First-principles data

- cubic LuIr (space group Fm-3m): r2SCAN cell volume per atom 21 Å^3/atom; vs experimental value: LuIr (Pm-3m): volume = 18.46 Å³/atom (diffraction)
- trigonal YMgAgP2 (space group P3m1): r²SCAN+rVV10 cell volume per atom 20 Å^3/atom
- tetragonal CsFeVO4 (space group I-4): PBE cell volume per atom 21 Å^3/atom
- chalcopyrite-type BeSiP2: r²SCAN+rVV10 cell volume per atom 17 Å^3/atom
- orthorhombic La2GeI2 (space group Pmmn): r²SCAN+rVV10 cell volume per atom 38 Å^3/atom; vs experimental value: La2GeI2 (P-3m1): volume = 37.29 Å³/atom (diffraction)
- tetragonal Ta5Cu4Si4 (space group I4/m): PBE cell volume per atom 14 Å^3/atom
- orthorhombic La4B7C9 (space group Imm2): PBE cell volume per atom 12 Å^3/atom
- monoclinic Lu2NiMnO6 (space group P21/c): PBE cell volume per atom 11 Å^3/atom
- tetragonal KHgBi (space group I41md): LDA cell volume per atom 34 Å^3/atom
- tetragonal CdInAlSe4 (space group I-4): r²SCAN+rVV10 cell volume per atom 27 Å^3/atom
- triclinic UNbO4Cl2 (space group P-1): r²SCAN+rVV10 cell volume per atom 19 Å^3/atom
- orthorhombic MoO2(OH)2 (space group Fmm2): r2SCAN cell volume per atom 11 Å^3/atom